Compound & Symmetry & Case & measured & Functional & Remark & Result \\
\hline
Fe3Si (triiron silicide) & P4/mmm & neutral Fe-site vacancy (next to 4 Fe and 4 Si), periodic cell with 32 atoms & - & GGA-PBEsol & - & average outward movement of the atoms coordinating the defect site -0.076 angstrom; largest displacement magnitude among host-lattice atoms 0.098 angstrom \\
Co8 Cu1 & I4/mmm & - & - & BEEF-vdW & - & density of states N(E) averaged over approximately E_F ± 0.2 eV 1.059 states/eV per atom; spin polarization P close to the Fermi level -71.92 %; maximum site-projected spin moment 1.658 Bohr magnetons \\
Hg5 Se1 Te4 & I-4 & - & - & r2SCAN+D3(BJ) & - & formation energy -0.18 eV/atom \\
LaAuS2 & Pbcm & neutral Cu interstitial, 32-atom cell & - & GGA-PBEsol & doubtful & total magnetization of the cell 0.376 Bohr magnetons; maximum site-projected spin moment 0.020 Bohr magnetons \\
SrY2O4 (strontium yttrium oxide) & Cmcm & - & SrY2O4 (Pnma): volume = 14.58 Å³/atom (diffraction) & DFT-LDA & - & atomic volume 14.2 Å³/atom \\
Ca1 N1 Rh1 Si1 & P4/nmm & - & - & r²SCAN & - & formation energy -1.19 eV/atom \\
AlSnO3 & P-31m & Cd substituting for Al, 1 in 6 & - & HSE & - & calculated largest spacing between adjacent energy levels near the Fermi level 2.608 eV; calculated HOMO-LUMO gap 0.000 eV; total magnetization of the cell 1 Bohr magnetons; maximum site-projected spin moment 0.116 Bohr magnetons \\
SrWO4 & C2/c & Pt substituting for W, 1 in 4 & - & HSE & doubtful & calculated largest spacing between adjacent energy levels near the Fermi level 1.657 eV \\
Ag1 Ca1 Sr1(010) & C2/m & 8.7 Å thin film & - & PET-OMat-S (machine-learned potential) & - & E_surf 0.44 J/m^2 \\
Hf3ZrPd4Ge4 & Cm & - & - & r²SCAN & - & density 10.61 g/cm³; mean distance to the closest neighbouring atom 2.613 angstrom; length of lattice vector a 15.21 angstrom; unit-cell parameter b 4.275 angstrom; cell parameter along the c axis 7.401 angstrom; β angle of the conventional unit cell 119.1 ° \\
MnFe2Cd & P4/mmm & - & - & PBEsol+DMFT & - & maximum PM-phase persistent d-shell moment 3.511 Bohr magnetons; largest instantaneous d-shell magnetic moment 3.656 Bohr magnetons \\
Au7AgIn6Sn2 & Pmm2 & - & - & HSE & - & density of states N(E) averaged over approximately E_F ± 0.4 eV 0.276 states/eV per atom \\
Mg2 Pb3 S3 Se2 & R-3m & - & - & PET-MAD-S 1.6 (machine-learned potential) & - & elastic constant C44 39.38 GPa; Poisson's ratio (Voigt–Reuss–Hill average) 0.279; polycrystalline longitudinal elastic wave velocity v_l 3.943 km/s; speed of sound (shear waves, polycrystal) 2.183 km/s; Debye temperature derived from elastic moduli 250.6 K \\
Ca1 La1 Se2 & P4/mmm & neutral La-site vacancy, periodic cell with 32 atoms & - & r²SCAN & - & density of states N(E) averaged over approximately E_F ± 0.4 eV 0.291 states/eV per atom \\
Ti4C2SnPb & P2/m & - & - & PET-MAD-S 1.6 (machine-learned potential) & - & shear modulus (VRH average) 74.06 GPa; Young's modulus E in the Hill approximation 183.2 GPa; Γ-point frequency of the computational cell's topmost phonon branch 596.5 cm⁻¹; alloy formation enthalpy from the R-3m parent compounds Ti2CSn and Ti2CPb 3.377 meV/atom; Poisson's ratio (Voigt–Reuss–Hill average) 0.237; polycrystalline longitudinal elastic wave velocity v_l 5.437 km/s \\
rutile chromium dioxide & P42/mnm & - & - & r²SCAN & - & calculated E_gap 0.00 eV \\
Au8 Ca2 Sn1 & P-1 & - & - & GGA-PBEsol & - & length of lattice vector a 4.977 angstrom; unit-cell parameter b 5.663 angstrom; cell parameter along the c axis 8.435 angstrom \\
Ca8 In1 Mg2(010) & Imm2 & 8.8 Å thin film & - & r²SCAN & - & mean distance to the closest neighbouring atom 3.310 angstrom; height difference between the highest and lowest nuclei in the film 7.707 angstrom; shortest interatomic distance 3.256 angstrom \\
Au1 Pt3(110) & P4/mmm & 5.9 Å thin film & - & r²SCAN & - & mean distance to the closest neighbouring atom 2.754 angstrom; height difference between the highest and lowest nuclei in the film 4.311 angstrom; shortest interatomic distance 2.708 angstrom \\
As4 Y3 Zr1 & Cmmm & P substituting for As (next to 4 Y and 2 Zr), on 1 of 16 sublattice sites & - & r²SCAN & - & length of lattice vector a 8.093 angstrom; unit-cell parameter b 11.40 angstrom; cell parameter along the c axis 4.030 angstrom; average nearest-neighbor distance at the 6-coordinate dopant site 2.812 angstrom; volume change per atom -0.474 % \\
Co6 Mg1 P4 & P-6m2 & Cl substituting for P (9-fold site), on 1 of 12 sublattice sites & - & BEEF-vdW & - & ΔE_sub 4.91 eV \\
Ge2 Mg3(100) & P43212 & 5.3 Å thin film & - & GGA-PBEsol & - & mean distance to the closest neighbouring atom 2.679 angstrom; height difference between the highest and lowest nuclei in the film 4.333 angstrom; shortest interatomic distance 2.537 angstrom \\
Ir1 Na1 O6 Pb2 & R3 & vanadium substituting for Pb (site 1 of 2), on 1 of 6 sublattice sites & - & r2SCAN+SOC & - & ΔE_sub -4.45 eV \\
C1 Hf2 Ni1(001) & Cmcm & 6.7 Å thin film & - & GGA-PBEsol & - & E_vac − E_F 3.62 eV \\
Ga3 La1 Pt1 & I4mm & - & - & HISS & - & density of states N(E) averaged over approximately E_F ± 0.2 eV 0.347 states/eV per atom \\
Hf3ZrCo4 & R-3m & neutral Hf vacancy (site 1 of 2), 32-atom cell & - & TM & - & density of states N(E) averaged over approximately E_F ± 0.4 eV 0.528 states/eV per atom; spin polarization P close to the Fermi level 54.26 %; total magnetization of the cell 12.98 Bohr magnetons; maximum site-projected spin moment 1.205 Bohr magnetons \\
Sb2Te3 & P-3m1 & sheet, 3 layers & - & DFT-LDA & - & ionization energy 5.02 eV \\
Pt2 Ru1 Sc3 & - & film, in (10-10) orientation,, t_film ≈ 12 Å, surface ∥ parent {211}_cubic, outermost Pt → Cu & - & GGA-PBEsol & doubtful & density of states N(E) averaged over approximately E_F ± 0.2 eV 0.546 states/eV per atom \\
Fe2AlB2 MAB phase & - & - & volume = 9.28 Å³/atom (diffraction) & SevenNet-l3i5 (machine-learned potential) & - & atomic volume 9.2 Å³/atom \\
Ca3IrSn3 & P-1 & neutral Ca vacancy (8-fold site), 28-atom cell & - & GGA-PBEsol & - & density of states N(E) averaged over approximately E_F ± 0.4 eV 0.505 states/eV per atom \\
Al2 N1 P1 & Pmc21 & O substituting for N, on 1 of 16 sublattice sites & - & r2SCAN+D3(BJ)-ATM & - & ΔE_sub -0.92 eV \\
Rh1 W1 & Pmma & - & - & GGA-PBEsol & - & atomic volume 14.5 Å³/atom \\